First-principles data

* LaTaON₂ perovskite in Imma: DFT-HSE06 average volume per atom 13.1 Å³ per atom
* ZrCuSiAs-type LaMnAsO in P4/nmm: DFT-r2SCAN average volume per atom 19.2 Å³ per atom
* wurtzite ZnTe in P63mc: DFT-HSE06 average volume per atom 29.1 Å³ per atom; vs measured: volume 27.59 Å³/atom (diffraction)
* CuSe₂ in Pnnm: DFT-r2SCAN average volume per atom 19.6 Å³ per atom; vs measured: volume 20.40 Å³/atom (diffraction)
* KBF₄ in F4̄3m: DFT-r2SCAN average volume per atom 15.4 Å³ per atom; vs measured: KBF4 (Pnma): volume 13.90 Å³/atom (diffraction)
* ordered Mg₀.₅Zn₁.₅TiO₄ in C2/c: PBE0 average volume per atom 10.7 Å³ per atom
* AgNbO3 in R3c: r2SCAN+rVV10 average volume per atom 12.1 Å³ per atom; vs measured: AgNbO3 (Pbcm): volume 12.15 Å³/atom (292 K, diffraction)
* Hg₃Te₂Br₂ in I2₁3: r2SCAN+rVV10 average volume per atom 31.4 Å³ per atom; vs measured: volume 31.01 Å³/atom (diffraction)
* NaPaPt₄ in F4̄3m: DFT-r2SCAN average volume per atom 18.0 Å³ per atom
* Li₂CdSb in Fm3̄m: DFT-r2SCAN average volume per atom 19.4 Å³ per atom
* KClF in I4/mmm: DFT-HSE06 average volume per atom 22.9 Å³ per atom
* CsCdAs in P2₁3: DFT-PBE average volume per atom 35.4 Å³ per atom